half-Heusler LiZnAs (F-43m) (+1% uniaxial strain along [110]) was studied in SCAN+rVV10, where its energy relative to the unstrained cell equals 0.596 meV/atom and its uniaxial stress, positive in tension equals 1.109 GPa.
Z phase (TaCrN) was studied in RPA@r2SCAN, where its formation energy equals -0.85 eV per atom.
rhombohedral TlBiS<sub>2</sub> (R-3m, no. 166) was studied in r2SCAN+rVV10+SOC, where its formation energy equals -0.44 eV per atom.
Within DFT (PBEsol), cubic ordered NaCl<sub>0.75</sub>Br<sub>0.25</sub> (Pm-3m, no. 221) is found to have a calculated band gap of 4.72 eV.
tetragonal HfGeSe<sub>4</sub> (I4<sub>1</sub>/a, no. 88) (+1.2% uniaxial strain along [100]) was studied in HSE06 hybrid DFT, where its density of states within about 0.4 eV of the Fermi level equals 0.131 states/eV per atom, its energy relative to the unstrained cell equals 1.191 meV/atom and its uniaxial stress, positive in tension equals 1.419 GPa.
CsAuO2 (C2/m) was studied in DFT (PBEsol), where its hole mass (harmonic mean over directions) equals 1.292 m_e and its median energy of the optical transitions equals 5.927 eV.
NaCl-type InAs was studied in WC, where its density of states within about 0.2 eV of the Fermi level equals 0.567 states/eV per atom, its mean Fermi velocity equals 8.442 10⁵ m/s, its Drude plasma energy (mean over directions) equals 7.324 eV and its resistivity times mean free path, ρλ (mean over directions) equals 8.876 10⁻¹⁶ Ω m².
Within DFT-LDA, hexagonal CuSn (P6/mmm, no. 191) is found to have a density of states within about 0.2 eV of the Fermi level of 0.403 states/eV per atom.
Within DFT (PBEsol), trigonal CaInCrF<sub>6</sub> (P312, no. 149) is found to have an elastic Debye temperature of 221.6 K.
rhombohedral ordered Sn<sub>0.6</sub>Ge<sub>0.4</sub> (R3m, no. 160) was studied in PBEsol+D3 (remark: doubtful: it includes the strain energy of another functional's geometry), where its formation energy equals 0.04 eV per atom.
Experiment gives unstrained WP2 (Cmc21) a highest zone-centre phonon of 550 cm⁻¹ (single crystal, Raman scattering). Within PET-OMAD-S (machine-learned potential), orthorhombic WP<sub>2</sub> (+2% biaxial strain in the (001) plane) (remark: without LO-TO splitting) is found to have a highest zone-center phonon of 507 cm⁻¹.
trigonal KYSe<sub>2</sub> (P-3m1, no. 164) was studied in HSE06 hybrid DFT, where its calculated band gap equals 2.91 eV.
Within evGW@r2SCAN, BiAsO4 (I41/a) is found to have a calculated band gap of 5.17 eV.
Within PBEsol+SOC, cubic Sc<sub>2</sub>IrAg (Fm-3m, no. 225) is found to have a density of states within about 0.2 eV of the Fermi level of 0.580 states/eV per atom.
rhombohedral perovskite LaCuO<sub>3</sub> (-1.5% biaxial strain in the (10-10) plane) was studied in HSE06 hybrid DFT, where its energy relative to the unstrained cell equals -27.84 meV/atom and its mean in-plane stress, positive in tension equals -6.324 GPa.
Within HSE06 hybrid DFT, monoclinic Lu<sub>2</sub>Se<sub>3</sub> (C2/c, no. 15) is found to have a volume of 27.3 Å³ per atom.